Relaxed structures from a DFT study of Se on O's site in BaTiO3 (R3m)

They can include metastable forms and reference structures, such as a clean host or a free molecule. Learned potentials proposed many of the starting structures, and made any amorphous part.

A periodic cell (Ba26O77SeTi26, charge +3, atomic moments summing to 0.8 μB), relaxed in r2SCAN:
130
Lattice="-2.8399 11.4772 -4.6628 -8.5196 -1.6396 -9.3255 -5.6797 6.5584 9.3255" pbc="T T T"
O -9.939 4.116 -11.472
O -9.964 8.969 -11.533
Ti -11.366 9.661 -10.473
Ba -8.528 8.225 -9.274
O -9.976 5.766 -9.194
O -11.383 8.211 -9.221
O -12.826 10.695 -9.222
O -9.919 10.663 -9.198
O -7.129 10.67 -9.202
O -8.912 3.109 -8.625
Ti -8.376 1.123 -8.246
Ti -11.399 6.482 -8.157
Ti -8.533 11.469 -8.204
Se -9.731 2.652 -7.074
Ba -5.714 9.834 -6.963
O -8.451 -0.146 -6.936
O -7.082 2.366 -6.874
O -5.715 4.876 -6.877
O -11.443 5.031 -6.873
Ba -8.434 5.232 -6.894
O -9.927 7.466 -6.863
O -7.12 7.476 -6.867
Ba -11.385 9.839 -6.948
O -8.535 9.869 -6.864
O -12.795 12.321 -6.879
O -9.998 12.309 -6.847
Ti -5.731 3.272 -5.872
Ti -8.546 8.294 -5.856
Ti -11.412 13.124 -5.86
Ti -11.656 3.431 -5.625
O -11.298 1.765 -4.722
Ba -2.876 11.308 -4.669
O -7.172 4.097 -4.572
O -4.269 4.109 -4.55
O -9.985 4.174 -4.561
Ba -11.392 6.637 -4.634
Ba -5.706 6.566 -4.637
O -4.326 9.005 -4.557
Ba -14.235 11.475 -4.633
Ba -8.566 11.503 -4.617
O -15.609 13.924 -4.559
Ba -8.476 1.557 -4.488
O -5.695 1.613 -4.516
O -8.539 6.558 -4.524
O -7.126 9.048 -4.536
O -12.799 9.063 -4.53
O -9.991 9.072 -4.543
O -5.709 11.43 -4.545
O -11.418 11.464 -4.502
O -12.815 13.947 -4.543
O -9.922 13.956 -4.53
Ti -8.57 4.934 -3.563
Ti -2.891 4.924 -3.578
Ti -5.725 9.828 -3.56
Ti -14.229 14.772 -3.577
Ti -11.4 9.851 -3.537
Ba -11.384 3.261 -2.286
Ba -5.737 3.283 -2.312
Ba -14.251 8.227 -2.32
Ba -8.56 8.215 -2.305
Ba -2.901 8.174 -2.315
Ba -5.755 13.024 -2.265
Ba -11.377 13.123 -2.297
O -4.249 0.837 -2.198
O -8.553 3.241 -2.212
O -2.855 3.237 -2.2
O -12.778 5.741 -2.244
O -9.959 5.726 -2.239
O -7.12 5.751 -2.226
O -4.341 5.758 -2.244
O -11.369 8.165 -2.243
O -5.731 8.173 -2.226
O -4.252 10.642 -2.205
O -9.957 10.683 -2.197
O -7.157 10.669 -2.204
O -14.216 13.107 -2.239
O -8.535 13.099 -2.208
O -12.754 15.584 -2.21
O -12.876 10.632 -2.096
Ti -11.366 6.537 -1.296
Ti -2.944 1.666 -1.17
Ti -5.772 6.58 -1.248
Ti -8.565 11.467 -1.223
Ti -14.252 11.621 -1.236
Ba -3.035 4.971 -0.093
Ba -8.546 4.917 0.02
O -12.666 7.347 0.007
Ba -11.378 9.847 0.047
Ba -5.716 9.814 0.031
Ba -8.562 14.735 0.036
O -1.324 2.302 0.066
O -4.25 2.475 0.117
O -11.381 4.875 0.104
O -5.73 4.887 0.11
O -9.914 7.384 0.107
O -7.142 7.397 0.106
O -4.257 7.419 0.11
O -8.558 9.823 0.123
O -12.805 12.303 0.129
O -9.99 12.311 0.116
O -7.088 12.343 0.114
O -11.366 14.725 0.108
Ti -5.743 3.302 1.132
Ti -8.572 8.196 1.092
Ti -11.353 13.141 1.101
Ti -5.697 13.005 1.176
Ba -5.762 6.595 2.336
O -7.111 4.109 2.445
O -4.243 4.191 2.44
Ba -11.304 6.5 2.401
O -10.012 9.014 2.446
Ba -8.563 11.459 2.354
O -5.715 11.513 2.408
O -9.939 13.923 2.424
O -7.136 13.968 2.401
O -8.556 16.348 2.428
O -8.532 6.528 2.451
O -7.105 9.062 2.458
O -4.337 9.083 2.45
Ti -8.536 4.92 3.44
Ti -8.545 14.731 3.412
Ti -5.727 9.805 3.467
Ba -8.582 8.216 4.686
O -7.102 5.765 4.776
O -4.352 5.789 4.799
O -5.727 8.213 4.777
O -7.153 10.689 4.78
O -8.539 13.083 4.764
Ti -5.859 6.642 5.866
O -7.124 7.361 7.071

A periodic cell (Ba12O35SeTi12, charge +4), relaxed in r2SCAN with forces of up to 0.35 eV/Å left:
60
Lattice="-5.6797 6.5584 -4.6628 2.8399 8.198 4.6628 5.6797 6.5584 -4.6628" pbc="T T T"
Ba -0.003 9.827 -6.985
O -1.41 12.305 -6.957
O 2.781 9.819 -6.901
O 1.376 12.332 -6.936
O -0.004 14.784 -6.876
Ti 2.83 8.275 -5.877
Ti 0.071 13.223 -5.839
Ba 2.784 11.47 -4.794
Ba -2.799 11.475 -4.694
O -2.869 6.523 -4.588
O 2.833 6.502 -4.571
O -4.217 9.001 -4.644
O -1.411 8.967 -4.627
O 1.395 9.022 -4.569
O -0.017 11.42 -4.583
O 1.438 13.882 -4.594
O -1.383 13.96 -4.62
O 2.829 16.332 -4.582
O 1.411 18.875 -4.608
O 4.284 9.116 -4.472
O 4.24 13.912 -4.537
Ba 0.13 16.328 -4.539
Ti 5.869 9.802 -3.672
Ti -0.035 9.799 -3.627
Ti 2.897 14.799 -3.588
Ti -3.007 4.994 -3.531
Ti 3.043 5.009 -3.462
Ba 6.016 13.47 -2.379
Ba 0.019 3.274 -2.288
O 1.397 5.668 -2.326
Ba 2.795 8.144 -2.347
Ba -2.79 8.192 -2.341
O 2.955 12.715 -2.291
O -2.762 13.127 -2.286
Ba -0.035 13.091 -2.34
O 1.447 15.458 -2.258
O -1.362 15.565 -2.293
O 0.025 17.963 -2.303
O -1.411 5.732 -2.232
O -0.023 8.108 -2.247
O 1.235 10.551 -2.195
O -1.524 10.657 -2.247
O 7.051 10.685 -2.239
O 4.261 15.555 -2.246
Se 4.207 11.477 -1.988
Ti -0.006 6.504 -1.286
Ti -2.856 11.482 -1.26
Ti 0.06 16.359 -1.27
Ti 2.218 11.226 -0.862
O 4.263 12.037 -0.301
Ba 0.007 0.045 -0.012
Ba 2.865 14.727 0.015
O 0.042 4.885 0.1
O 1.55 7.406 0.059
Ba -0.166 9.736 0.061
O 2.766 9.794 0.108
O -1.435 12.306 0.082
O 1.315 12.356 0.177
Ti 2.953 8.123 1.103
O 1.432 9.178 2.478

A periodic cell (Ba12O35SeTi12, charge +4), relaxed in r2SCAN with forces of up to 0.25 eV/Å left:
60
Lattice="-5.6797 6.5584 -4.6628 2.8399 8.198 4.6628 5.6797 6.5584 -4.6628" pbc="T T T"
Ba -0.039 9.89 -6.97
O 1.382 12.387 -7.022
O -2.788 9.784 -6.931
O 2.791 9.772 -6.889
O -1.383 12.383 -6.95
Ti -0.081 13.102 -5.852
Ba 2.633 11.566 -4.885
O -4.185 8.959 -4.693
Ba -2.724 11.497 -4.725
O -0.009 11.611 -4.683
O -2.825 6.525 -4.59
Ba -0.02 6.539 -4.606
O 2.792 6.556 -4.564
Ba 5.637 6.589 -4.626
O -1.375 9.048 -4.574
O 1.401 9.042 -4.582
O 1.474 13.986 -4.557
O 4.248 13.956 -4.592
O 2.856 16.422 -4.619
Ba 0.082 16.38 -4.537
O 4.129 9.675 -3.859
Ti 2.853 14.876 -3.68
Ti -2.968 5.032 -3.514
Ti 0.003 9.698 -3.472
Se 4.215 10.661 -2.378
O 3.382 12.245 -2.437
Ba 0.023 13.123 -2.354
O 1.361 5.718 -2.256
Ba 2.697 8.021 -2.264
Ba -2.737 8.16 -2.311
O -0.014 8.211 -2.307
O 5.765 8.379 -2.285
O -4.067 10.701 -2.334
O -2.751 13.153 -2.255
Ba 5.855 13.245 -2.31
O 1.484 15.508 -2.257
O 4.212 15.492 -2.266
O -1.345 15.577 -2.266
Ba -0.025 3.267 -2.221
O -1.411 5.724 -2.243
O -1.394 10.725 -2.24
O 1.346 10.637 -2.133
Ti 5.483 16.344 -1.277
Ti 0.053 16.368 -1.274
Ti -2.693 11.551 -1.213
Ti -0.026 6.396 -1.136
Ti 2.478 11.339 -0.831
O 4.26 7.472 0.034
O 7.048 12.329 0.049
O 0.144 4.951 0.058
O 1.487 7.431 0.134
Ba -0.061 9.769 0.058
O 4.225 12.234 0.085
O -1.429 12.328 0.074
O 1.345 12.366 0.102
O 2.747 9.853 0.22
Ti 5.627 13.069 1.04
Ti 2.89 8.147 1.149
Ti 0.497 3.263 1.171
O 1.38 9.108 2.57

A periodic cell (Ba12O35SeTi12, charge +4), relaxed in r2SCAN with forces of up to 0.24 eV/Å left:
60
Lattice="-5.6797 6.5584 -4.6628 2.8399 8.198 4.6628 5.6797 6.5584 -4.6628" pbc="T T T"
O -2.823 9.824 -6.977
Ba 0.006 9.871 -7.006
O -1.407 12.291 -6.972
O 1.381 12.322 -6.985
O 2.827 9.796 -6.852
O 0.106 14.791 -6.939
Ti -0.07 13.264 -5.897
Ba 2.72 11.571 -4.761
Ba 5.642 6.608 -4.674
Ba -2.763 11.563 -4.697
O -2.864 6.554 -4.585
Ba -0.061 6.635 -4.632
O 1.354 8.979 -4.602
O -1.449 9.054 -4.614
O 4.213 13.917 -4.579
O 1.41 13.96 -4.609
Ba 0.114 16.403 -4.564
O 2.861 16.362 -4.594
O 0.017 11.432 -4.538
O 4.156 9.403 -3.943
Ti -0.112 9.783 -3.662
Ti 2.827 14.769 -3.606
Ti -2.983 5.061 -3.495
Ba 2.478 7.729 -2.379
Ba -0.023 13.173 -2.371
Ba -0.055 3.281 -2.283
O -1.488 5.746 -2.267
Ba -2.808 8.229 -2.3
Se 3.901 9.995 -2.252
O 2.171 10.545 -2.318
O -4.198 10.685 -2.299
O -2.794 13.09 -2.254
Ba 5.72 13.169 -2.326
O -1.37 15.581 -2.276
O 1.409 15.604 -2.27
O 4.25 15.58 -2.313
O 1.218 5.612 -2.198
O -0.074 8.17 -2.239
O -1.329 10.697 -2.236
O 2.828 13.154 -2.199
Ti -0.003 16.385 -1.312
Ti 5.513 16.351 -1.298
Ti -0.134 6.497 -1.214
Ti -2.691 11.554 -1.224
Ti 2.748 11.855 -0.906
O 1.44 2.474 -0.047
O 4.259 7.433 -0.029
Ba 0.009 9.83 0.01
O 7.08 12.302 0.04
O 5.662 14.692 0.036
O 0.025 4.94 0.112
O 1.45 7.45 0.132
O -1.439 12.322 0.062
O 1.333 12.338 0.067
O 4.262 12.307 0.055
O 2.864 9.915 0.153
Ti 0.406 3.399 1.056
Ti 2.806 8.287 1.075
Ti 5.781 13.051 1.083
O 1.405 9.076 2.473

A periodic cell (Ba12O35SeTi12, charge +1, atomic moments summing to 0.8 μB), relaxed in r2SCAN with forces of up to 0.12 eV/Å left:
60
Lattice="-5.6797 6.5584 -4.6628 2.8399 8.198 4.6628 5.6797 6.5584 -4.6628" pbc="T T T"
Ba -0.008 9.84 -6.982
O 0.05 14.73 -6.96
O -2.797 9.803 -6.913
O 2.824 9.819 -6.885
O -1.374 12.328 -6.905
O 1.404 12.321 -6.928
Ti -0.071 13.165 -5.889
O -4.137 8.952 -4.653
O 4.38 8.952 -4.677
Ba -2.817 11.497 -4.667
Ba 2.761 11.505 -4.719
O -2.835 6.533 -4.572
O 2.85 6.53 -4.571
Ba 0.001 6.61 -4.623
O -1.369 9.032 -4.576
O -0.004 11.469 -4.581
O 1.462 13.946 -4.564
O 2.864 16.346 -4.557
O 1.436 9.059 -4.543
O 4.257 13.907 -4.533
Ba 0.126 16.352 -4.504
Ti 5.825 9.697 -3.754
Ti -0.038 9.88 -3.551
Ti -2.98 4.998 -3.504
Ti 2.849 14.733 -3.541
Ba 2.739 8.093 -2.344
Ba -2.802 8.204 -2.299
O -4.121 10.621 -2.305
O -1.413 10.671 -2.256
O -2.826 13.096 -2.263
Ba -0.084 13.15 -2.343
Ba 5.768 13.256 -2.319
O -1.369 15.591 -2.272
O 1.401 5.741 -2.218
O -1.408 5.758 -2.212
O -0.005 8.154 -2.213
O 1.315 10.729 -2.174
Se 4.308 10.664 -2.209
O 2.789 13.098 -2.19
O 1.444 15.557 -2.232
O 4.296 15.588 -2.22
Ti -2.874 11.466 -1.267
Ti -0.028 6.541 -1.225
Ti 0.032 16.385 -1.246
Ti 5.674 16.431 -1.226
Ti 2.487 11.62 -1.047
O 4.261 7.429 0.033
Ba -0.073 9.823 0.034
O 7.064 12.284 0.041
Ba 8.49 14.705 -0.027
O 0.055 4.836 0.068
O 1.468 7.405 0.09
O 2.805 9.858 0.083
O -1.402 12.323 0.104
O 1.34 12.343 0.174
O 4.225 12.375 0.171
Ti 2.818 8.249 1.08
Ti 5.631 13.094 1.077
Ba 2.836 11.487 2.323
O 1.418 9.047 2.377

A periodic cell (Ba12O35SeTi12, charge +4), relaxed in HSE06:
60
Lattice="-5.6797 6.5584 -4.6628 2.8399 8.198 4.6628 5.6797 6.5584 -4.6628" pbc="T T T"
O -0.003 14.556 -7.04
O -2.829 9.732 -6.904
O 2.854 9.87 -6.882
O -1.432 12.225 -6.875
O 1.412 12.234 -6.948
Ti 2.661 8.441 -5.808
Ti -0.203 13.004 -5.822
O 4.258 8.85 -4.665
O -4.184 8.909 -4.698
O -1.374 13.891 -4.685
Ba 0.006 6.594 -4.65
O -1.357 9.041 -4.554
O 1.441 9.085 -4.593
O -0.031 11.458 -4.576
Ba 2.71 11.578 -4.632
O 4.278 13.982 -4.566
O 2.822 16.34 -4.585
O -2.845 6.496 -4.537
O 2.81 6.47 -4.499
O 1.502 13.949 -4.54
Ba 0.067 16.255 -4.465
Ti 5.725 9.193 -3.73
Ti 2.833 14.764 -3.589
Ti -0.151 9.887 -3.55
Ti -2.866 5.119 -3.355
Se 5.166 11.034 -2.417
Ba -0.006 3.334 -2.329
Ba -2.851 8.199 -2.262
O -0.001 8.217 -2.272
Ba 2.775 8.155 -2.325
O -1.477 10.617 -2.287
O -2.873 12.969 -2.254
Ba -0.029 13.13 -2.33
Ba 5.799 13.699 -2.314
O -1.33 15.51 -2.3
Ba 2.779 18.026 -2.334
O -1.469 5.784 -2.211
O 6.838 10.505 -2.225
O 1.547 10.701 -2.205
O 2.959 13.037 -2.209
O 1.443 15.539 -2.227
O 4.303 15.714 -2.216
O 1.265 5.746 -2.1
Ti 0.008 16.351 -1.304
Ti -0.004 6.758 -1.247
Ti -2.729 11.557 -1.11
Ti 2.602 11.649 -1.027
Ba -2.848 14.568 -0.087
Ba 2.741 4.94 0.03
O 1.445 7.454 0.038
O 2.988 9.836 -0.028
Ba -0.042 9.922 0.029
O -1.488 12.251 0.012
O 7.034 12.26 0.036
O 1.385 12.312 0.089
O 4.249 12.269 0.135
O -0.232 4.738 0.527
Ti 5.66 13.051 1.017
Ti 2.807 8.37 1.055
O 1.624 9.114 2.245

A periodic cell (Ba12O35SeTi12, charge +3, net moment 1 μB), relaxed in HSE06 with forces of up to 0.16 eV/Å left:
60
Lattice="-5.6797 6.5584 -4.6628 2.8399 8.198 4.6628 5.6797 6.5584 -4.6628" pbc="T T T"
O -2.808 9.797 -6.95
O 1.428 12.253 -6.963
O 0.123 14.593 -7.032
O 2.89 9.839 -6.877
O -1.391 12.28 -6.911
Ti 2.726 8.374 -5.817
Ti -0.165 13.046 -5.85
Ba 2.684 11.57 -4.782
Ba -0.007 6.63 -4.656
O -4.128 9.009 -4.709
O -1.355 13.948 -4.728
O -2.826 6.539 -4.572
O 4.407 8.875 -4.641
O -1.316 9.08 -4.571
O 1.504 9.076 -4.595
O -0.016 11.492 -4.619
O 1.515 13.99 -4.565
O 4.29 14.002 -4.558
Ba 0.074 16.296 -4.553
O 2.879 16.471 -4.649
O 2.857 6.511 -4.523
O 5.283 11.294 -3.912
Ti 5.85 9.322 -3.646
Ti -3.008 5.025 -3.538
Ti -0.114 9.931 -3.546
Ti 2.842 14.625 -3.489
Se 4.488 10.819 -2.413
Ba 2.809 18.032 -2.352
Ba -2.794 8.146 -2.289
Ba 2.772 8.127 -2.314
O 0.029 8.239 -2.285
O -4.163 10.575 -2.259
O -1.393 10.681 -2.303
O 1.47 10.802 -2.27
Ba -0.068 13.143 -2.338
Ba 5.774 13.452 -2.262
O -1.321 15.598 -2.319
O 1.451 15.626 -2.274
O 2.832 13.243 -2.246
O 4.352 15.675 -2.211
O 1.352 5.745 -2.137
O -1.351 5.8 -2.149
Ti -0.013 6.733 -1.306
Ti 0.02 16.391 -1.338
Ti -2.91 11.303 -1.162
Ti 2.536 11.618 -1.006
O 2.983 10.006 -0.175
Ba -2.876 14.597 -0.083
Ba 2.796 4.929 0.014
O 1.459 7.423 0.041
O 7.068 12.292 -0.002
Ba -0.043 9.871 0.062
O -1.376 12.337 0.068
O 1.377 12.347 0.129
O 4.26 12.397 0.095
Ti 5.646 13.091 1.037
Ti 2.771 8.136 1.189
O 1.568 9.064 2.246
O 2.862 6.636 2.256
Ba 2.834 11.492 2.304

A periodic cell (Ba12O35SeTi12, charge +2), relaxed in HSE06 with forces of up to 0.18 eV/Å left:
60
Lattice="-5.6797 6.5584 -4.6628 2.8399 8.198 4.6628 5.6797 6.5584 -4.6628" pbc="T T T"
O 1.433 12.251 -6.951
O 0.118 14.602 -7.034
O -2.8 9.811 -6.936
O 2.885 9.822 -6.872
O -1.386 12.291 -6.899
Ti -0.154 13.068 -5.851
Ti 2.724 8.351 -5.8
Ba -0.012 6.622 -4.651
O 4.412 8.829 -4.689
O -4.142 9.023 -4.704
Ba 2.725 11.546 -4.741
O -1.349 13.953 -4.719
O -2.832 6.543 -4.562
O -1.328 9.081 -4.559
O 1.508 9.068 -4.589
O -0.015 11.491 -4.609
O 1.513 13.991 -4.563
Ba 0.081 16.323 -4.567
O 2.891 16.456 -4.612
O 2.859 6.524 -4.523
O 4.282 13.994 -4.545
O 5.31 11.282 -3.939
Ti 5.801 9.356 -3.665
Ti -2.993 5.024 -3.525
Ti -0.121 9.956 -3.519
Ti 2.839 14.636 -3.49
Se 4.446 10.783 -2.374
Ba 2.772 8.143 -2.315
Ba -2.807 8.152 -2.293
O 0.02 8.22 -2.271
O -4.055 10.569 -2.255
O -1.38 10.684 -2.288
Ba -0.075 13.167 -2.334
Ba 5.766 13.383 -2.26
O -1.322 15.615 -2.315
O 1.448 15.632 -2.254
Ba 2.813 18.035 -2.334
O -1.364 5.793 -2.153
O 1.34 10.8 -2.236
O 2.797 13.235 -2.242
O 4.348 15.649 -2.2
O 1.342 5.743 -2.102
Ti -0.024 6.717 -1.29
Ti 0.019 16.41 -1.323
Ti -2.894 11.304 -1.154
Ti 2.496 11.593 -1.065
O 2.97 10.008 -0.187
Ba -2.872 14.6 -0.071
Ba 2.786 4.927 0.032
O 1.461 7.423 0.048
O 7.068 12.295 0.012
Ba -0.047 9.863 0.079
O -1.365 12.339 0.086
O 1.381 12.351 0.127
O 4.25 12.437 0.16
Ti 5.644 13.096 1.049
Ti 2.764 8.138 1.195
O 1.569 9.053 2.234
O 2.87 6.635 2.271
Ba 2.827 11.493 2.29

A periodic cell (Ba12O35SeTi12, charge +1, net moment 1 μB), relaxed in HSE06:
60
Lattice="-5.6797 6.5584 -4.6628 2.8399 8.198 4.6628 5.6797 6.5584 -4.6628" pbc="T T T"
O 0.126 14.627 -6.951
O -2.829 9.794 -6.921
O 2.828 9.791 -6.86
O -1.366 12.306 -6.909
O 1.428 12.259 -6.91
Ti -0.046 13.167 -5.944
Ba -2.771 11.508 -4.712
Ba 2.777 11.51 -4.733
O -2.852 6.51 -4.554
O 2.841 6.495 -4.554
Ba -0.015 6.632 -4.637
O -4.129 8.964 -4.638
O -1.345 9.042 -4.553
O 4.388 9.05 -4.557
O 1.434 9.05 -4.51
O 0.013 11.433 -4.547
O 1.463 13.939 -4.548
O 4.226 13.903 -4.491
Ba 0.121 16.317 -4.522
O 2.846 16.326 -4.542
Ti -0.004 9.864 -3.593
Ti 2.829 14.723 -3.575
Ti -3.002 4.993 -3.538
Ba -0.11 13.154 -2.371
Ba 5.751 13.243 -2.351
O 1.386 5.746 -2.268
Ba 2.743 8.047 -2.341
Ba -2.791 8.19 -2.318
O -4.18 10.622 -2.294
Ba 2.823 18.033 -2.338
O -1.389 5.767 -2.195
O 0.005 8.148 -2.189
Se 4.268 10.599 -2.194
O -1.447 10.674 -2.222
O 1.363 10.752 -2.158
O -2.845 13.051 -2.227
O -1.368 15.587 -2.25
O 1.406 15.604 -2.221
O 4.304 15.601 -2.194
O 2.693 13.18 -2.142
Ti -0.003 6.521 -1.274
Ti -2.859 11.46 -1.303
Ti 0.003 16.393 -1.287
Ti 5.656 16.421 -1.258
Ti 2.478 11.716 -1.079
O 0.153 4.849 0.002
O 4.253 7.426 0.036
Ba -0.07 9.814 0.017
Ba 8.477 14.736 -0.025
O 1.468 7.393 0.108
O -1.414 12.32 0.115
O 4.24 12.306 0.077
O 7.036 12.277 0.066
O 2.734 9.82 0.184
O 1.344 12.333 0.196
Ti 0.221 3.253 0.892
Ti 2.807 8.258 1.04
Ti 5.649 13.071 1.017
Ba 2.821 11.479 2.304
O 1.395 9.031 2.461

A periodic cell (Ba12O35SeTi12), relaxed in HSE06:
60
Lattice="-5.6797 6.5584 -4.6628 2.8399 8.198 4.6628 5.6797 6.5584 -4.6628" pbc="T T T"
O 0.113 14.624 -6.972
O -2.822 9.803 -6.903
O 2.829 9.786 -6.868
O -1.361 12.31 -6.894
O 1.427 12.262 -6.909
Ti -0.037 13.16 -5.949
O 4.412 8.964 -4.687
Ba -2.796 11.497 -4.693
Ba 2.79 11.492 -4.715
O -2.843 6.507 -4.552
O 2.858 6.527 -4.557
Ba -0.005 6.628 -4.638
O -4.136 8.96 -4.622
O -1.354 9.043 -4.549
O 1.426 9.068 -4.502
O 0.004 11.443 -4.55
O 1.459 13.947 -4.55
O 4.219 13.907 -4.486
Ba 0.111 16.342 -4.525
O 2.851 16.334 -4.536
Ti 5.805 9.767 -3.793
Ti -0.013 9.875 -3.582
Ti 2.829 14.725 -3.566
Ti -2.972 4.98 -3.538
Ba 2.762 8.097 -2.352
Ba -0.107 13.162 -2.369
Ba -2.8 8.19 -2.322
O -4.117 10.615 -2.302
Ba 5.742 13.213 -2.338
Ba 2.83 18.03 -2.33
O -1.386 5.766 -2.198
O 1.401 5.769 -2.23
O 0 8.15 -2.186
Se 4.291 10.629 -2.189
O -1.434 10.671 -2.223
O -2.836 13.062 -2.233
O -1.371 15.595 -2.245
O 1.408 15.61 -2.205
O 4.299 15.593 -2.194
O 1.296 10.766 -2.148
O 2.683 13.178 -2.149
Ti 0.008 6.521 -1.269
Ti -2.868 11.446 -1.306
Ti -0.002 16.403 -1.269
Ti 5.693 16.4 -1.267
Ti 2.485 11.677 -1.12
O 0.123 4.824 -0.013
O 4.247 7.43 0.041
Ba -0.073 9.812 0.018
Ba 8.49 14.711 -0.036
O 1.458 7.383 0.107
O -1.394 12.319 0.126
O 7.042 12.284 0.068
O 2.729 9.816 0.173
O 1.357 12.326 0.192
O 4.229 12.402 0.178
Ti 2.805 8.246 1.034
Ti 5.645 13.094 1.036
Ba 2.832 11.481 2.288
O 1.387 9.016 2.416

A periodic cell (Ba12O35SeTi12, charge +4), relaxed in DD-RSH-CAM with forces of up to 0.16 eV/Å left:
60
Lattice="-5.6797 6.5584 -4.6628 2.8399 8.198 4.6628 5.6797 6.5584 -4.6628" pbc="T T T"
O -0.009 14.537 -7.056
O -2.837 9.726 -6.904
O 2.855 9.879 -6.873
O -1.436 12.213 -6.877
O 1.411 12.234 -6.946
Ti 2.656 8.46 -5.804
Ti -0.208 12.993 -5.841
Ba 0.007 6.601 -4.65
O 4.25 8.83 -4.67
O -4.199 8.889 -4.706
O -1.372 13.892 -4.702
O -1.36 9.052 -4.552
O 1.438 9.095 -4.593
O -0.035 11.461 -4.58
Ba 2.709 11.591 -4.623
O 4.28 13.984 -4.558
O 2.83 16.338 -4.579
O 2.807 6.449 -4.489
O -2.85 6.493 -4.535
O 1.517 13.961 -4.528
Ba 0.07 16.248 -4.463
Ti 5.714 9.171 -3.743
Ti -0.157 9.888 -3.555
Ti 2.833 14.769 -3.581
Ti -2.866 5.122 -3.356
Se 5.2 11.019 -2.414
Ba -0.006 3.342 -2.331
Ba -2.858 8.2 -2.264
O -0.006 8.233 -2.278
Ba 2.767 8.152 -2.327
O -1.469 10.618 -2.283
Ba -0.028 13.132 -2.338
Ba 5.8 13.705 -2.316
O -1.322 15.508 -2.31
Ba 2.777 18.023 -2.334
O -1.48 5.804 -2.212
O 6.853 10.484 -2.226
O 1.562 10.724 -2.193
O -2.875 12.943 -2.241
O 2.954 13.053 -2.194
O 1.439 15.55 -2.225
O 4.316 15.724 -2.207
O 1.238 5.763 -2.082
Ti -0.02 6.779 -1.254
Ti -0.001 16.351 -1.306
Ti -2.715 11.543 -1.106
Ti 2.604 11.668 -1.016
Ba -2.846 14.555 -0.105
Ba 2.734 4.947 0.027
O 1.443 7.468 0.034
O 2.984 9.846 -0.027
Ba -0.031 9.93 0.031
O -1.486 12.249 0.014
O 7.033 12.249 0.039
O 1.387 12.323 0.101
O 4.246 12.269 0.139
O -0.225 4.69 0.536
Ti 2.813 8.378 1.034
Ti 5.668 13.036 1.009
O 1.641 9.103 2.23

A periodic cell (Ba12O35SeTi12, charge +3, net moment 1 μB), relaxed in DD-RSH-CAM:
60
Lattice="-5.6797 6.5584 -4.6628 2.8399 8.198 4.6628 5.6797 6.5584 -4.6628" pbc="T T T"
O -2.814 9.79 -6.95
O 1.43 12.248 -6.968
O 0.125 14.578 -7.038
O 2.89 9.835 -6.869
O -1.392 12.271 -6.914
Ti -0.165 13.034 -5.862
Ti 2.724 8.38 -5.806
Ba 2.685 11.582 -4.786
Ba -0.002 6.638 -4.652
O -4.138 8.996 -4.71
O -1.353 13.943 -4.736
O -2.834 6.534 -4.576
O 4.41 8.864 -4.64
O -1.31 9.09 -4.567
O 1.507 9.084 -4.594
O -0.017 11.493 -4.623
O 1.528 13.997 -4.557
Ba 0.084 16.29 -4.552
O 2.886 16.47 -4.647
O 2.863 6.499 -4.521
O 4.288 14.008 -4.548
O 5.278 11.259 -3.882
Ti -3.005 5.021 -3.551
Ti 5.847 9.303 -3.647
Ti -0.116 9.934 -3.54
Ti 2.84 14.632 -3.484
Se 4.474 10.804 -2.402
Ba 2.808 18.027 -2.354
Ba -2.791 8.145 -2.294
Ba 2.77 8.112 -2.315
O 0.03 8.254 -2.286
O -4.144 10.567 -2.253
O -1.392 10.688 -2.3
O 1.464 10.823 -2.264
Ba -0.069 13.146 -2.35
Ba 5.766 13.449 -2.267
O -1.315 15.595 -2.328
O 1.444 15.63 -2.268
O 2.83 13.254 -2.24
O 4.362 15.681 -2.203
O -1.349 5.821 -2.141
O 1.334 5.762 -2.121
Ti -0.016 6.753 -1.306
Ti 0.009 16.388 -1.34
Ti -2.901 11.29 -1.168
Ti 2.532 11.631 -1.009
O 2.979 10.03 -0.186
Ba -2.876 14.593 -0.093
Ba 2.798 4.922 0.006
O 1.458 7.429 0.042
O 7.062 12.293 -0.001
Ba -0.037 9.875 0.065
O -1.375 12.341 0.068
O 1.374 12.357 0.129
O 4.258 12.404 0.101
Ti 5.656 13.08 1.027
Ti 2.771 8.128 1.187
O 2.861 6.635 2.247
O 1.576 9.055 2.235
Ba 2.833 11.497 2.299

A periodic cell (Ba12O35SeTi12, charge +2), relaxed in DD-RSH-CAM:
60
Lattice="-5.6797 6.5584 -4.6628 2.8399 8.198 4.6628 5.6797 6.5584 -4.6628" pbc="T T T"
Ba -0.021 9.835 -6.992
O 1.435 12.247 -6.956
O 0.115 14.587 -7.041
O -2.801 9.804 -6.932
O 2.886 9.816 -6.867
O -1.386 12.283 -6.899
Ti -0.154 13.055 -5.86
Ti 2.719 8.353 -5.793
O 4.407 8.817 -4.694
O -4.154 9.01 -4.703
Ba 2.725 11.555 -4.748
O -1.346 13.952 -4.727
O -2.838 6.536 -4.563
Ba -0.005 6.626 -4.646
O -1.324 9.09 -4.554
O 1.512 9.072 -4.589
O -0.016 11.492 -4.611
O 1.525 14.001 -4.556
Ba 0.09 16.322 -4.565
O 2.898 16.455 -4.608
O 2.868 6.514 -4.521
O 4.28 13.997 -4.539
O 5.311 11.248 -3.923
Ti 5.789 9.333 -3.672
Ti -2.989 5.019 -3.534
Ti -0.125 9.959 -3.511
Ti 2.838 14.641 -3.485
Se 4.446 10.778 -2.368
Ba 2.767 8.127 -2.314
Ba -2.808 8.151 -2.299
O 0.019 8.236 -2.271
O -1.38 10.69 -2.285
Ba -0.077 13.173 -2.346
Ba 5.762 13.38 -2.263
O -1.315 15.614 -2.322
O -1.366 5.811 -2.15
O -4.044 10.571 -2.242
O 1.332 10.816 -2.236
O 2.795 13.241 -2.24
O 1.442 15.636 -2.246
O 4.355 15.65 -2.195
O 1.323 5.758 -2.087
Ti -0.03 6.737 -1.292
Ti 0.009 16.409 -1.323
Ti -2.883 11.294 -1.151
Ti 2.487 11.602 -1.073
O 2.96 10.031 -0.202
Ba -2.868 14.597 -0.08
Ba 2.781 4.923 0.028
O 7.071 12.298 0.018
O 1.46 7.431 0.051
Ba -0.043 9.865 0.086
O -1.363 12.341 0.085
O 1.376 12.359 0.121
O 4.258 12.442 0.17
Ti 5.657 13.089 1.044
Ti 2.767 8.13 1.192
O 1.577 9.046 2.223
O 2.872 6.638 2.262
Ba 2.827 11.499 2.282
